Computed values

formula; symmetry; case; method; heat of formation [eV/atom]; observed
CaAl2Si2; P-3m1; -; r2SCAN+rVV10; -0.36; -
La2PdAs2; P63/mmc; -; r2SCAN; -1.57; -
BaSiOS2; P212121; -; r2SCAN+rVV10; -2.25; -
Ag2Se; F-43m; -; PBE; 0.10; Ag2Se (P212121): formation enthalpy -43 kJ/mol, or -0.15 eV/atom (298 K, thermochemical tables)
TiZnSn; P63/mmc; treated as non-magnetic; r2SCAN; -0.09; -
rosiaite-type NiSb2O6; -; -; r2SCAN; -1.41; -
K2LiLuCl6; Fm-3m; -; r2SCAN+rVV10; -2.42; -
KOsCl6; C2/m; -; r2SCAN; -1.08; -
RbIn3Te4; P4/mcc; -; r2SCAN+rVV10; -0.63; -
UIrSi3; I4mm; -; PBE; -0.56; -
Fe6AlSi; P4/mmm; -; r2SCAN; -0.18; -
MnSiF6; P312; -; r2SCAN+U; -3.27; -
SrCrF4; I4/mcm; -; HSE06; -3.46; -
orthorhombic WP2; -; -; r2SCAN+rVV10; -0.42; -
NiP; Fm-3m; -; PBE; -0.20; -
Cs2Cd7Te8; P1; -; r2SCAN+rVV10; -0.67; -
Ce2Co5P3; P4mm; -; r2SCAN; -0.77; -
alpha-NaFeO2-type SrHfN2; R-3m; -; PBE; -1.34; -
α-Ca; -; -; r2SCAN; 0.00; -
Cs2MgGeSe4; C2; -; PBE; -1.01; -
GdBrF2; R-3m; -; r2SCAN+rVV10; -3.70; -
RbSc3O5; P-6m2; -; HSE06; -3.22; -
ScMgSi; P-62m; -; r2SCAN; -0.48; -
PtRuTe4; P2/m; -; r2SCAN; -0.29; -
Ta3RhB4; Pmmm; treated as non-magnetic; PBE; -0.70; -
Ca3Y2Mn4O11; P1; -; r2SCAN+U; -2.80; -
MgAl2H8; P1; -; r2SCAN+rVV10; -0.06; MgAl2H8 (P-3m1): formation enthalpy -70.6 kJ/mol (at 298.15 K)
Mg2MnCu3; R3m; -; r2SCAN; 0.00; -
Lu4Y2Os9Al3; R-3m; -; r2SCAN; -0.45; -
Eu2AlF7; C2/m; -; PBE; -3.63; -
TiPd2Zn; P63/mmc; -; r2SCAN; -0.49; -
AgGaCl5; P-1; -; r2SCAN+rVV10; -1.01; -